- ordered Zr0.5Ti0.5SSe (space group P3m1, trigonal), point defect Br_Se (next to 3 Zr), biaxial ε∥ = -3% on (0001), doping level 1/8: PBE+D3(BJ) lattice constant a 3.456 Å, lattice constant c 11.85 Å, mean distance from the doped site to its 3 nearest neighbours 2.728 Å, change in volume per atom 0.669 %
- ordered ScGa0.5Al0.5O3 (space group R3, rhombohedral), point defect Sn_Ga, substituted fraction x = 1/4: GGA-PBE lattice constant a 5.207 Å, lattice constant c 13.93 Å, mean distance from the doped site to its 6 nearest neighbours 2.220 Å, change in volume per atom 2.314 %
- GeSi2 (space group P3m1, trigonal), point defect Mg_Si (next to 4 Si), substituted fraction x = 1/16: GGA-PBEsol lattice constant a 3.905 Å, lattice constant c 9.689 Å, mean distance from the doped site to its 4 nearest neighbours 2.580 Å, change in volume per atom 2.365 %
- ordered Ga0.25Al0.75N (space group R-3m, rhombohedral): GGA-PBE lattice constant a 2.914 Å, lattice constant c 28.58 Å, density 4.900 g/cm³, mean distance to the nearest neighbour 2.051 Å, shortest distance between two atoms 2.038 Å
- TiWN2 (space group Imm2, orthorhombic): r²SCAN lattice constant a 2.848 Å, lattice constant b 5.580 Å, lattice constant c 4.959 Å, density 10.95 g/cm³, mean distance to the nearest neighbour 2.135 Å, mean distance from Ti to its 6 nearest neighbours 2.164 Å
- ordered Mg0.25Cd0.25Zn0.5O (space group Amm2, orthorhombic): GGA-PBE lattice constant a 3.349 Å, lattice constant b 7.975 Å, lattice constant c 8.352 Å, density 4.934 g/cm³, mean distance to the nearest neighbour 2.011 Å, shortest distance between two atoms 1.991 Å
- Si2CN4 (space group Aea2, orthorhombic): GGA-PBEsol lattice constant a 5.502 Å, lattice constant b 13.98 Å, lattice constant c 4.867 Å; vs observed: a = 5.44, b = 13.58, c = 4.81 Å (powder, diffraction, on the paper's own axes)
- ordered Sc0.5Al0.5N (space group C2/m, monoclinic), +1% biaxial strain in the (11-20) plane ({110} of the parent cubic lattice): GGA-PBE lattice constant a 5.349 Å, lattice constant b 3.043 Å, lattice constant c 5.300 Å